Simulation summary

PBE run on orthorhombic CsTl₂MnS₄ [Amm2] finished: maximum local moment m_max = 1.75 μ_B, net magnetization = 0.09 T, modulus of the electron spin polarization P(E_F) = 100 %, min(E_non-FM) − E_FM = 44.4 meV per magnetic atom
r²SCAN run on CuMn2O3 [Immm] finished: maximum local moment m_max = 3.86 μ_B, net magnetization = 0.00 T, modulus of the electron spin polarization P(E_F) = 0.0 %, min(E_non-FM) − E_FM = -32 meV per magnetic atom
r2SCAN+rVV10 run on rhombohedral BaTcI₆ [R3̄m] finished: maximum local moment m_max = 2.28 μ_B, net magnetization = 0.00 T, min(E_non-FM) − E_FM = -17 meV per magnetic atom
r²SCAN run on tetragonal Nb₂MoB₂ [P4/mbm] finished: calculated density = 8.25 g cm⁻³, formation energy with respect to competing phases = -39 meV per atom, energy of cohesion = 6.89 eV atom⁻¹, density of states at the Fermi energy = 0.26 per eV per atom
HSE06 run on orthorhombic RbBaI₃ [Pnma] finished: calculated band gap = 5.0 eV
HSE06 run on ThI2Cl2 [C2/m] finished: calculated smallest direct band-gap energy E_g,dir = 3.74 eV
r²SCAN run on monoclinic Na₂Pt₂SnSi [P2₁] finished: atomic volume = 23 Å^3/atom
r²SCAN run on rhombohedral TlPb₂SbTe₄ [R3̄m] finished: atomic volume = 35 Å^3/atom
diffusion Monte Carlo on cohesion (with LDA's fixed nodes, against r2SCAN) run on cubic NaH (sodium hydride) [Fm3̄m] finished: diffusion Monte Carlo correction to the cohesive energy = 0.03 eV atom⁻¹
PBE run on hexagonal CeGa₂ [P6/mmm] finished: heat of formation = -0.6 eV atom⁻¹; vs observed: formation enthalpy -213.3 kJ/mol (high-temperature direct synthesis calorimetry)
r2SCAN+rVV10 run on monoclinic Hg₃O₂(SO₄) (mercuric subsulfate) [Cm] finished: bulk elastic modulus = 67 GPa
r²SCAN run on orthorhombic LiRh₂OsO₆ [Pmn2₁] finished: degree of spin polarisation of a current flowing in the best direction = 0.0 %, maximum altermagnetic spin splitting = 0.00 eV, mean altermagnetic band splitting = 0.000 eV, energy of the lowest non-altermagnetic order relative to the lowest altermagnetic order = -11.5 meV per magnetic atom
HSE06 run on triclinic Li₂Pd(CO₃)₂ [P1̄] finished: heat of formation = -1.5 eV atom⁻¹
r2SCAN+U run on monoclinic Cr₃F₇ [P2/c] finished: maximum local moment m_max = 2.89 μ_B, net magnetization = 0.00 T, min(E_non-FM) − E_FM = -110.2 meV per magnetic atom
HSE06 run on orthorhombic CsAc₂CuS₄ [Cmcm] finished: calculated smallest direct band-gap energy E_g,dir = 2.23 eV
PBE run on monoclinic MgTeO₃ (magnesium tellurite) [P2₁/c] finished: total magnetic moment per atom = 0.0 μB per atom
r²SCAN run on LaRhZn [Pnma] finished: atomic volume = 21 Å^3/atom
r2SCAN+U run on NiCoF6 [R-3] finished: calculated density = 4.14 g cm⁻³
HSE06 run on matlockite-type lead bromofluoride finished: calculated band gap = 3.6 eV
r²SCAN run on PrBS3 [C2/c] (remark: 4f levels left out) finished: calculated band gap = 2.6 eV
r²SCAN run on monoclinic NaAg₂CuF₆ [P2₁] finished: atomic volume = 13 Å^3/atom
r²SCAN run on tetragonal NaCu₆Sn₂ [P4/mmm] finished: total magnetic moment per atom = 0.0 μB per atom
r²SCAN run on monoclinic Ba₂P₂S₆ (barium hexathiohypodiphosphate) [P2₁/c] finished: atomic volume = 26 Å^3/atom; vs observed: volume 25.44 Å³/atom (diffraction)
PBEsol against the same mixture run on ScCo2B2 [I4/mmm], compare: mixture finished: PBEsol decomposition energy ΔE_decomp (compound minus competing-phase mixture) = -14 meV per atom